ZrSn3O8 (space group Pmmm), pH: 7 | a Pourbaix diagram (r2SCAN, with tabulated energies of ions and oxides) | Gibbs free energy relative to the stable Pourbaix phases at 1.23 V and pH 7: 0.02 eV/atom | fraction of non-O, non-H atoms dissolved or released as gas at pH 7 and 1.23 V: 0.00 % | volume ratio of oxygen-containing solid products to the parent phase at pH 7 and 1.23 V: 1.0
KBa3Sr4Ir4Ta4O24 (space group P-43m) | r2SCAN | E_form: -2.6 eV/atom
W₃Te₂Se₄ (space group No. 15) | r2SCAN+rVV10 | elastic shear modulus: 33 GPa | E-modulus: 80 GPa
Co₃Rh₂Pd₄ (space group No. 139) | r2SCAN | elastic shear modulus: 79 GPa | E-modulus: 208 GPa
thorium molybdate (space group No. 126) | r2SCAN | density ρ: 4.58 g/cm3 | energy above the lowest-energy combination of other phases: -59 meV atom⁻¹ | atomisation energy per atom: 6.34 eV/atom; vs expt.: ThMo2O8 (β (orthorhombic, low-temperature), Pbca): density 5.01 g/cm³
B₂C₃N₆ (space group No. 167) | r2SCAN | electron effective mass m*: 0.41 m_e
Gd8AgGa7O24 (space group P-1) | HSE06 | computed energy gap: 1.5 eV
NiFe2InTe3 (space group C2/m) | a learned potential, on slabs that it relaxed and DFT didn't | ⟨γ⟩_Wulff (MLIP-relaxed slabs, not DFT-relaxed): 0.41 J/m2 | relative area of the predominant {hkl} family on the equilibrium crystal shape (ECS), from MLIP-optimized slabs without DFT reoptimization: 48 % | equilibrium crystal shape (ECS) flatness (slabs relaxed by ML potential, not DFT): 1.01 | elongation of the Wulff construction from slabs optimized with a machine learning interatomic potential but not with DFT: 2.03 | Wulff particle sphericity Ψ (surface slabs relaxed by a machine-learning force field, not DFT): 0.86
RbLa₄InTe₄ (space group No. 12) | r2SCAN+rVV10 | E_form: -1.5 eV/atom
LaPt3Au2 (space group R3m) | LDA | elastic shear modulus: 67 GPa | E-modulus: 179 GPa
Ni₂CuIn₆ (space group No. 140) | r2SCAN | density ρ: 8.57 g/cm3 | energy above the lowest-energy combination of other phases: 61 meV atom⁻¹ | atomisation energy per atom: 3.16 eV/atom | DOS at the Fermi level: 0.43 per eV per atom
Cu₂MgO₄ (space group No. 141), (001) slab | r2SCAN+U | specific surface energy: 0.8 J/m2
Cs2HgSiTe4 (space group C2) | HSE06 | computed minimum direct band gap: 2.18 eV
ditungsten trinitride (space group No. 193) | r2SCAN | E_form: -0.6 eV/atom
PbCu₄Au₃O₁₂ (space group No. 3), (001) slab | r2SCAN | r2SCAN-calculated adsorption energy E_ads for H₂O: -0.93 eV | r2SCAN-calculated adsorption energy E_ads for NH₃: -1.21 eV | ΔEad(H₂O) − ΔEad(NH₃) from DFT with r²SCAN: 0.27 eV
La12BiMg3Al5Se27 (space group P3), Se vacancy | the study of a defect (r2SCAN, against HSE06's band edges) | defect formation energy (DFE) with EF at the center of the band gap, under defect-favoring growth conditions: 1.82 eV
Sm(SeO₄)(OH) (space group No. 2), (11̄0) slab | r2SCAN+rVV10 | specific surface energy: 0.5 J/m2
VCoNi₂ (space group No. 63), (010) slab | r2SCAN | vacuum work function: 4.9 eV
Pd₅Au₄Sn (space group No. 83) | r2SCAN | computed energy gap: 0.0 eV
Ta4HgBi2 (space group I4/mmm) | r2SCAN | density ρ: 13.38 g/cm3 | energy above the lowest-energy combination of other phases: 20 meV atom⁻¹ | atomisation energy per atom: 5.25 eV/atom | DOS at the Fermi level: 0.40 per eV per atom
NaNb₆O₅(BO₃)₂ (space group No. 164) | r2SCAN | elastic shear modulus: 37 GPa | E-modulus: 94 GPa
AcTh₂NbO₈ (space group No. 121), (001) slab | r2SCAN | specific surface energy: 1.0 J/m2
Ba₂Pt (space group No. 62), (201) slab | r2SCAN | specific surface energy: 0.4 J/m2
Ca₄Ag₇Co₁₅Mn₆O₄₂ (space group No. 143) | r2SCAN+U+rVV10 | computed minimum direct band gap: 1.24 eV
Li2Sc2Hf2N5 (space group P-3m1) | r2SCAN | compression modulus: 76 GPa
MoSb₂O₈ (space group No. 4) | r2SCAN | net magnetic moment μ: 0.0 μB/atom
delafossite CuInO2 (space group R-3m) | r2SCAN+rVV10 | density ρ: 6.45 g/cm3 | energy above the lowest-energy combination of other phases: 35 meV atom⁻¹ | atomisation energy per atom: 4.48 eV/atom
BiGaHfSnO₈ (space group No. 44) | HSE06 | computed energy gap: 2.1 eV
Li₃Mg₂Ir (space group No. 166) | r2SCAN | elastic shear modulus: 24 GPa | E-modulus: 63 GPa
Sn8TeS7 (space group R3) | r2SCAN+rVV10 | density ρ: 5.05 g/cm3 | energy above the lowest-energy combination of other phases: 62 meV atom⁻¹ | atomisation energy per atom: 3.67 eV/atom
Ca₈Sb₂Te₅ (space group No. 63) | r2SCAN+rVV10 | density ρ: 4.00 g/cm3 | energy above the lowest-energy combination of other phases: 72 meV atom⁻¹ | atomisation energy per atom: 4.02 eV/atom
YCdAsSe (space group No. 156), (112̄0) slab | r2SCAN+rVV10 | specific surface energy: 0.8 J/m2